First-principles data

We ran PBEsol0 on a neutral vacant oxygen site (site 3 of 3) in monoclinic Sr₂FeNbO₆ (strontium iron niobate) [P2₁/c, #14] (simulation box of 40 atoms) (remark: not the ground state) and found that its calculated widest gap near the Fermi level is 1.175 eV, its calculated gap between filled and empty levels is 0.000 eV, its net spin moment of the cell is 18 μB and its largest spin moment on one atom is 4.073 μB. In the lab, undoped Sr2FeNbO6 (cubic double perovskite, Fm-3m) shows a band gap of 2.06 eV. We ran rVV10 on neutral antisite lead on the bromine sublattice in trigonal Pb₂GeBr₆ [P3̄1m, #162] (simulation box of 27 atoms) and found that its calculated widest gap near the Fermi level is 0.869 eV and its calculated gap between filled and empty levels is 0.000 eV. We ran LAK on a substitutional iodine impurity at the selenium site in monoclinic Ag₂CdSnS₂Se₂ [C2, #5] (1 of 8 replaced) and found that its calculated widest gap near the Fermi level is 0.496 eV and its calculated gap between filled and empty levels is 0.000 eV. When a substitutional titanium impurity at the indium site in zinc-blende indium arsenide (1 of 16 replaced) is calculated with r²SCAN+D3(BJ) (remark: doubtful: the run may have ended in a false, metastable or unconverged electronic or spin state), the calculated widest gap near the Fermi level is 0.585 eV and the calculated gap between filled and empty levels is 0.000 eV. Experimentally, undoped InAs (F-43m) has a band gap of 0.35 eV (bulk). We ran SCAN0 on a neutral native fluorine interstitial in orthorhombic BiSF [Pnma, #62] (simulation box of 24 atoms) (remark: doubtful) and found that its calculated widest gap near the Fermi level is 2.347 eV. When a neutral vacant fluorine site (site 4 of 4) in orthorhombic GaF₃ (gallium fluoride) [Cmcm, #63] (simulation box of 24 atoms) is calculated with DD-r²SCANH, the calculated widest gap near the Fermi level is 6.100 eV, the calculated gap between filled and empty levels is 4.397 eV, the net spin moment of the cell is 1 μB and the largest spin moment on one atom is 0.389 μB. In the lab, undoped GaF3 (R-3c) shows a band gap of 9.8 eV. When wolframite-type magnesium tungstate [P2/c, #13] is calculated with r²SCAN+D3(BJ)-ATM, the calculated widest gap near the Fermi level is 3.807 eV and the calculated gap between filled and empty levels is 3.807 eV. Measurements on it find an optical gap of 4.17 eV (at an unstated temperature, by ultraviolet–visible spectroscopy, on a sample made by solid-state reaction). When cubic Cs₄Cl₃Br [Pm3̄m, #221] is calculated with r²SCAN+rVV10, the calculated widest gap near the Fermi level is 5.134 eV and the calculated gap between filled and empty levels is 5.134 eV. When Ti2Sn3S4Se6 [P1] is calculated with HSE06+D3(BJ), the calculated widest gap near the Fermi level is 0.786 eV and the calculated gap between filled and empty levels is 0.786 eV. We ran DD-RSH-CAM+SOC on a substitutional scandium impurity at the gallium site in spinel zinc gallate [Fd3̄m, #227] (1 of 8 replaced) and found that its calculated widest gap near the Fermi level is 6.047 eV and its calculated gap between filled and empty levels is 6.047 eV. When a substitutional cobalt impurity at the magnesium site in chalcopyrite magnesium germanium arsenide (1 of 8 replaced) is calculated with GW (G0W0 from r²SCAN), the calculated widest gap near the Fermi level is 1.565 eV and the calculated gap between filled and empty levels is 1.565 eV. When a neutral vacant sulfur site (4-fold site) in triclinic CuSbS₂ (copper antimony disulfide) [P1̄, #2] (simulation box of 32 atoms) is calculated with HSE06, the calculated widest gap near the Fermi level is 1.367 eV and the calculated gap between filled and empty levels is 1.367 eV. As measured, undoped CuSbS2 (Pnma) has a band gap of 1.5 eV (approximate).